Q: What does SevenNet-l3i5 (machine-learned potential) give for TaNbP2 in Imm2 (-1.6% biaxial strain in the (001) plane)?
A: The volume per atom is 16 Å3/atom.

Q: What does MACE-MPA-0 (machine-learned potential) give for CrB (chromium boride) in Pnma, No. 62?
A: The volume per atom is 8 Å3/atom.
When CrB (Cmcm) is measured, the volume is 8.50 Å³/atom (diffraction).

Q: What does PBE give for GaAlS₃ (gallium aluminum sulfide) in C2/m, No. 12?
A: The volume per atom is 19 Å3/atom.

Task: estimate the PBEsol result for MgTiO3 in R3m.
Answer: volume per atom 12 Å3/atom
Measurements on MgTiO3 (R-3) find a volume of 10.26 Å³/atom (diffraction).

Task: estimate the r2SCAN result for beta-Li2SO4 in P21/c (-0.75% uniaxial strain along [010]).
Answer: volume per atom 12 Å3/atom
In the lab, unstrained Li2SO4 (P21/c) shows a volume of 11.70 Å³/atom (diffraction).

Task: estimate the PBE result for ordered Cd₀.₅Zn₀.₅O in R3m, No. 160 (under biaxial strain of -1.5% in the (101̄0) plane).
Answer: volume per atom 14 Å3/atom

Task: estimate the PBE+D3(BJ) result for Sc2Bi2S3 in R-3m.
Answer: volume per atom 24 Å3/atom

Q: What does MACE-MPA-0 (machine-learned potential) give for C₃Si₂ in R3m, No. 160 (under biaxial strain of -3% in the (112̄0) plane)?
A: The volume per atom is 9 Å3/atom.

Task: estimate the PET-OMat-S (machine-learned potential) result for Hf₂O₈SiW in Pm, No. 6.
Answer: volume per atom 11 Å3/atom

Task: estimate the PBEsol result for Ca₃Cd₃Sb₄ (calcium cadmium antimonide) in P4̄2m, No. 111 (at a pressure of 6 GPa).
Answer: volume per atom 29 Å3/atom

Q: What does SevenNet-0+D3(BJ) (machine-learned potential) give for vacancy-ordered double perovskite Rb2SnBr6 in Fm-3m (at 4 GPa)?
A: The volume per atom is 29 Å3/atom.

Q: What does PBE give for Mg₃Cu₄O₇ (magnesium copper oxide) in R3m, No. 160?
A: The volume per atom is 12 Å3/atom.

Task: estimate the PBE result for LaLuAl₂O₆ (lanthanum lutetium aluminum oxide) in P4/mmm, No. 123.
Answer: volume per atom 11 Å3/atom

Task: estimate the MACE-MPA-0 (machine-learned potential) result for ordered Ta₀.₅Nb₀.₅N in C2/m, No. 12 (under biaxial strain of +3% in the (001) plane).
Answer: volume per atom 11 Å3/atom

Task: estimate the PBEsol result for SnGeO4 in P321 (at 0.5 GPa).
Answer: volume per atom 20 Å3/atom

Task: estimate the PET-OMat-S (machine-learned potential) result for Ga3N2Sb in P3m1.
Answer: volume per atom 17 Å3/atom

Task: estimate the PBE result for Ba₂BiO₆Sb in Fm3̄m, No. 225 (uniaxially strained by +2% along [111]).
Answer: volume per atom 16 Å3/atom
Experimentally, unstrained Ba2BiO6Sb (Fm-3m) has a volume of 15.79 Å³/atom (diffraction).

Task: estimate the SevenNet-l3i5 (machine-learned potential) result for ordered PbZr₀.₅Ti₀.₅O₃ in Amm2, No. 38.
Answer: volume per atom 14 Å3/atom

Q: What does PET-OMat-S (machine-learned potential) give for Ti₄Co₇Ge₆ (titanium cobalt germanide) in Im3̄m, No. 229 (at a pressure of 4.5 GPa)?
A: The volume per atom is 13 Å3/atom.

Task: estimate the RPBE result for ordered W₀.₅Mo₀.₅ in P4/mmm, No. 123.
Answer: volume per atom 16 Å3/atom

Q: What does PBE+D3(BJ) give for hexagonal close-packed Zn (uniaxially strained by -1% along [0001])?
A: The volume per atom is 14 Å3/atom.
In the lab, unstrained Zn (P63/mmc) shows a volume of 15.21 Å³/atom (diffraction).

Q: What does PBEsol give for Mo₄MnFeB₄ (molybdenum manganese iron boride) in P4/m, No. 83 (under biaxial strain of +3% in the (001) plane)?
A: The volume per atom is 11 Å3/atom.

Q: What does MACE-MPA-0 (machine-learned potential) give for Sr₃Ru₂SnO₉ (strontium ruthenium tin oxide) in P4/mmm, No. 123 (under biaxial strain of +2% in the (110) plane)?
A: The volume per atom is 13 Å3/atom.

Q: What does rigid-ion Morse (force field) give for Sr2TiSnO6 in P4mm (+2.25% biaxial strain in the (001) plane) (remark: doubtful)?
A: The volume per atom is 13 Å3/atom.